Simulation summary

In experiments on Lu2O3 (Ia-3), the band gap is 5.5 eV (optical edge).
Task: estimate the DD-RSH-CAM+SOC result for lutetium oxide (Lu₂O₃) in C2/m.
Answer: computed band gap 6.9 eV

Task: estimate the MACE-MPA-0+D3(BJ) (machine-learned potential) result for SrMg₂TeO₆ in R3̄.
Answer: bulk modulus 132 GPa

Task: estimate the optPBE-vdW result for NbVAu₂ in P4/mmm (under biaxial strain of +1.5% in the (110) plane) (remark: without LO-TO splitting).
Answer: highest zone-center phonon frequency 186 cm-1

Q: What does PBEsol give for MgScGaS₄ in Imma?
A: The computed band gap is 0.3 eV.

Q: What does rVV10 give for TiSnPtSe6 in P3m1 (+3.6% biaxial strain in the (0001) plane)?
A: The volume is 25 Å³/atom.

Task: estimate the HSE06 result for Sr2LuWO6 in C2/m (+2.25% shear strain between [100] and [010]).
Answer: computed band gap 0.0 eV

Q: What does PET-OMat-S (machine-learned potential) give for YAlC in Cmcm?
A: The shear modulus (Hill average) is 72.63 GPa, the Young's modulus (Hill average) is 173.7 GPa, the Poisson's ratio (Hill average) is 0.196, the longitudinal speed of sound in a polycrystal is 6.673 km/s, the transverse speed of sound in a polycrystal is 4.105 km/s and the elastic Debye temperature is 530.5 K.

Q: What does CHGNet 0.3.0 (machine-learned potential) give for Nb3Ru in Fm-3m (at 15 GPa) (remark: without LO-TO splitting)?
A: The highest zone-center phonon frequency is 155 cm-1.

Task: estimate the r2SCAN result for LiHF in C2/m.
Answer: static dielectric constant 4

Task: estimate the HSE06+D3(BJ) result for BiSbTe₂S in P2/m (remark: doubtful: the gap is so narrow that the bands may be inverted).
Answer: mean electron effective mass 0.07 m_e

Task: estimate the TASK result for Zn₃SSe₂ in I4̄m2 (under biaxial strain of +1.6% in the (001) plane).
Answer: computed smallest direct gap 3.009 eV

Task: estimate the HSE06 result for Al4NPBi2 in Pm.
Answer: density of states within about 0.2 eV of the Fermi level 0.160 states/eV per atom